First-principles data

crystal & symmetry & case & theory & result & measured \\
\hline
CsTlF3 & Fm-3m & +1.6% biaxial strain in the (110) plane, other dimensions held & AM05 & calculated direct band gap 2.795 eV & - \\
Sr2LaTaAs4 & C2/m & +1% uniaxial strain along [010] & optB86b-vdW & calculated band gap 0.00 eV & - \\
ordered Sn₀.₁₂₅Si₀.₈₇₅ & Pmm2, no. 25 & - & GFN1-xTB (tight binding) & volume 23.0 Å^3/atom & - \\
SnGe & F-43m & - & DFT (PBE) & formation energy 0.03 eV/atom & - \\
Co₁₀NiPt₅ & Pm, no. 6 & - & PET-OMat-S (machine-learned potential) & lowest q = 0 optical phonon frequency ν_opt (minus sign if imaginary) 74.11 1/cm & - \\
MoWCo6 & P-6m2 & - & r2SCAN meta-GGA & average DOS within approximately ±0.2 eV of the Fermi level 0.638 states/eV per atom; spin polarisation of the electronic states near the Fermi level 21.40 %; maximum local spin moment 0.810 μB & - \\
HfO₆SnSr₂ & I4/m, no. 87 & (001) in-plane biaxial strain of -3% & HSE06 hybrid DFT & calculated band gap 6.40 eV & - \\
GaN₃ScY & P3m1, no. 156 & - & HSE06 hybrid DFT & calculated direct band gap 2.978 eV & - \\
D03 AlCu₃ & Fm3̄m, no. 225 & - & DFT-LDA & volume 11.6 Å^3/atom & - \\
Cd₅S₂Se₂Te & R3m, no. 160 & - & PET-OMat-S (machine-learned potential) & lowest q = 0 optical phonon frequency ν_opt (minus sign if imaginary) 23.34 1/cm & - \\
Ga3AlO6 & R3 & - & GW (G0W0@PBE) & calculated direct band gap 5.542 eV & Al0.5Ga1.5O3 (alloy, monoclinic beta, C2/m): band gap 5.15 eV (film, XPS energy loss onset) \\
NaBaCeAsO6 & F-43m & -3% biaxial strain in the (001) plane & PET-OMat-S (machine-learned potential) & volume 13.4 Å^3/atom & - \\